Computed values

* CuAg3Cl4 [P-43m]: revPBE frequency of the highest optical mode at Γ in the computed cell 209.6 cm-1, mixing enthalpy with respect to F-43m CuCl and F-43m AgCl 3.848 meV atom⁻¹
* face-centered cubic iridium: PBE average DOS within approximately ±0.4 eV of the Fermi level 0.936 states/eV per atom
* NaYS2 (sodium yttrium sulfide) [No. 166], (11-20)-oriented surface, thickness t = 9.8 Å: rSCAN VBM depth below vacuum 4.98 eV
* LaCuOS (lanthanum copper oxysulfide) [No. 129]: MACE-MPA-0 (machine-learned potential) atomic volume 17.1 Å3/atom; vs expt.: volume = 17.00 Å³/atom (diffraction)
* Ba7Ga4As9 (barium gallium arsenide) [No. 59], neutral vacancy on the As sublattice (site 5 of 5), 40-atom host supercell: r2SCAN average DOS within approximately ±0.4 eV of the Fermi level 0.089 states/eV per atom
* germanium-I: PBEsol G_H 47.59 GPa, Young's modulus (Voigt–Reuss–Hill average) 115.9 GPa, elastic modulus C11 115.6 GPa, elastic modulus C12 45.04 GPa, elastic modulus C44 58.16 GPa, ν_H 0.218; vs expt.: shear modulus = 54.8 GPa, Young's modulus = 128 GPa, C11 = 124 GPa (diamond, 298 K, ultrasound), C12 = 48.3 GPa (single crystal, 300 K), C44 = 68.3 GPa (diamond, 298 K, ultrasound), Poisson's ratio = 0.278 (cubic)
* AuAg9InSn intermetallic [No. 99]: AM05 average DOS within approximately ±0.4 eV of the Fermi level 0.289 states/eV per atom
* MoPt2-type VNi2: PBE (remark: doubtful: it includes the strain energy of another functional's geometry) heat of formation -0.23 eV per atom